First-principles data

When Al4SbAsBi2 [I-4, No. 82] is calculated with MACE-MPA-0 (machine-learned potential), the formation enthalpy is -0.09 eV per atom.

When zinc-blende MgSe [F-43m, No. 216] (+2.25% biaxial strain in the (111) plane, other dimensions held) is calculated with PBEsol+D3(BJ), the E(ε) − E(0) is 8.478 meV/atom and the ⟨σ∥⟩ (tension positive) is 2.434 GPa.

When CsCl-type VFe is calculated with DFT-PBEsol, the net spin moment is 0.37 μB per atom. Experimentally, it has a saturation moment per atom of 0.41 μB (saturation magnetisation).

When TiPt2S3Se3 [Cm, No. 8] (-2.25% biaxial strain in the (001) plane, other dimensions held) is calculated with r²SCAN+D3(BJ) (remark: without LO-TO splitting), the maximum zone-center phonon frequency (no LO-TO splitting) is 414 1/cm.

We ran DFT-PBEsol on YInSe2 [R3m, No. 160] and found that its lowest zone-center optical phonon frequency (negative if imaginary) is 47.84 1/cm.

We ran rVV10 on LaSeCl [Pmmn, No. 59] and found that its volume per atom is 30.1 Å³ per atom.

When PdPt2Sb2 [R-3m, No. 166] (+2% uniaxial strain along [1-100], other dimensions held) is calculated with PET-OMat-S (machine-learned potential) (remark: without LO-TO splitting), the maximum zone-center phonon frequency (no LO-TO splitting) is 165 1/cm.

When α-Sr2VO4 (+2% biaxial strain in the (001) plane) is calculated with r²SCAN+SOC, the net spin moment is 0.14 μB per atom.

When CaMgZn2In [I-4m2, No. 119] is calculated with rVV10, the formation enthalpy is -0.25 eV per atom.

We ran Stillinger-Weber (force field) on Hg2Zn2Se3Te [Cm, No. 8] (+2.4% biaxial strain in the (001) plane, other dimensions held) and found that its E(ε) − E(0) is 12.11 meV/atom and its ⟨σ∥⟩ (tension positive) is 2.904 GPa.

When Sr2AlTaO6 [R-3] is calculated with DFT-r2SCAN, the low-frequency dielectric constant is 23.2. When Sr(Al0.5Ta0.5)O3 (alloy, perovskite, Fm-3m) is measured, the static permittivity is 12 (ceramic, microwave frequency).

We ran SCAN+rVV10 on Na6OSe2 [P-3m1, No. 164] (remark: doubtful: the cell isn't fully relaxed) and found that its average electron effective mass is 0.25 mₑ.

When Ba3As2 [P-3m1] is calculated with DFT-PBEsol, the formation enthalpy is -1.08 eV per atom.

We ran DFT-r2SCAN on Pb2ZrTiO6 [Cm, No. 8] (-4.5% biaxial strain in the (010) plane) and found that its E(ε) − E(0) is 45.36 meV/atom and its ⟨σ∥⟩ (tension positive) is -12.50 GPa.

When CrB4 [Immm, No. 71] is calculated with PET-OMAD-S (machine-learned potential) (remark: without LO-TO splitting), the maximum zone-center phonon frequency (no LO-TO splitting) is 932 1/cm.

When NaSrSb [F-43m, No. 216] is calculated with PET-MAD-S 1.6 (machine-learned potential), the bulk modulus B is 26 GPa.